GW (G0W0@LDA) predicts that InScN2 (P4/mmm, No. 123) (under uniaxial strain of +0.75% in the [001] direction) has a theoretical band gap of 1.34 eV.
DFT (PBE) predicts that Cd3ZnS4 (P3m1) (on the lattice of Cd3ZnSe4) has a mean distance to the nearest neighbour of 2.597 Å and a mean distance from the S site to its 4 nearest neighbours of 2.639 Å.
DFT (PBEsol) gives Nb (Fm-3m) (remark: doubtful: the cell is unstable against strain in DFT) an elastic constant C11 of -24.48 GPa, an elastic constant C12 of 276.6 GPa and an elastic constant C44 of -70.53 GPa.
DFT (PBEsol) predicts that LiIn (Pm-3m) (remark: doubtful) has a density of states within about 0.2 eV of the Fermi level of 0.303 states/eV per atom.
Experiment gives SnCdO3 (Pnma) a band gap of 3.0 eV (powder). DFT (PBE) predicts that SnCdO3 (C2/m, No. 12) has a theoretical smallest direct gap of 0.719 eV.
PET-MAD-S 1.6+D3(BJ) (machine-learned potential) predicts that In2GaAl3N6 (P31m) (P31m order with 33% unlike pairs) has a shear modulus (Hill average) of 93.79 GPa, a Young's modulus (Hill average) of 240.9 GPa, an elastic constant C11 of 320.6 GPa, an elastic constant C12 of 126.7 GPa, an elastic constant C13 of 103.4 GPa and an elastic constant C33 of 367.1 GPa.
PET-OMAD-S (machine-learned potential) gives AlPtNb6 (Pm-3, No. 200) a formation energy of -0.33 eV/atom.
DFT-LDA gives PbCdLi2 (Fm-3m, No. 225) (lattice fixed to that of Li2CdSb) a density of states within about 0.2 eV of the Fermi level of 0.323 states/eV per atom.
MACE-MPA-0 (machine-learned potential) gives TiHf2NbSi8 (Pmm2) a bulk modulus of 159 GPa.
PET-OMAD-S (machine-learned potential) gives Ta3Ge2Si (P-3m1, No. 164) a shear modulus (Hill average) of 47.84 GPa, a Young's modulus (Hill average) of 130.2 GPa, an elastic constant C11 of 227.4 GPa, an elastic constant C12 of 99.04 GPa, an elastic constant C13 of 143.1 GPa and an elastic constant C33 of 181.8 GPa.
DFT-LDA gives tetragonal TiPbO3 (remark: doubtful: it relaxed to a cell whose proportions differ from the given one's by over 8%) a theoretical smallest direct gap of 1.888 eV.
r2SCAN meta-GGA predicts that layered perovskite Ti3La2Na2O10 (pressurized to 8 GPa) has an electron effective mass of 0.60 m_e.
MACE-MPA-0 (machine-learned potential) predicts that KPbCl3 (Pm-3m) has a formation energy of -1.54 eV/atom.
HSE06@PBE predicts that Al2LuYO6 (P-3m1, No. 164) has a theoretical smallest direct gap of 5.802 eV.
DFT (PBE) predicts that Sn8CuAu (C222, No. 21) (remark: doubtful: it includes the strain energy of another functional's geometry) has a formation energy of -0.01 eV/atom.
DFT (PBEsol) gives InAu (R-3m, No. 166) a density of 12.07 g/cm³, a mean distance to the nearest neighbour of 2.828 Å, a lattice constant a of 3.585 Å, a lattice constant c of 11.56 Å and a shortest distance from Au to another atom of 2.828 Å.
PET-MAD-S 1.6 (machine-learned potential) gives Al3Cu (Pm-3m, No. 221) a volume of 14.5 Å³/atom.
DFT (PBE) predicts that AuBSi (P63/mmc) has a theoretical band gap of 0.00 eV.
GFN1-xTB (tight binding) gives Mo3VS7Se (Cm) (+1.12% shear strain between [001] and [010]) a theoretical band gap of 0.00 eV.
Measurements on SnFe3 (P63/mmc) find an ordered moment of 2.27 μB (single crystal, for Fe, 2 K, SQUID saturation magnetisation per Fe). PW91 gives SnFe3 (P6_3/mmc, No. 194) (antiferromagnetic order between adjacent (0001) planes) a density of states within about 0.2 eV of the Fermi level of 0.946 states/eV per atom and a largest spin moment on one atom of 1.994 μB.
PET-OMat-S (machine-learned potential) predicts that Ni2PtCo9 (P4/mmm, No. 123) (+1.5% (001) biaxial strain) has a volume of 11.4 Å³/atom.
DFT (PBE) gives LiMn (Pm-3m, No. 221) (remark: not the ground state) a volume of 14.7 Å³/atom.
DFT (PBEsol) gives Al5Ni2 (R-3m, No. 166) a volume of 13.9 Å³/atom.
MACE-MPA-0 (machine-learned potential) gives Sn2SbNbO6 (Pmm2, No. 25) a volume of 16.9 Å³/atom.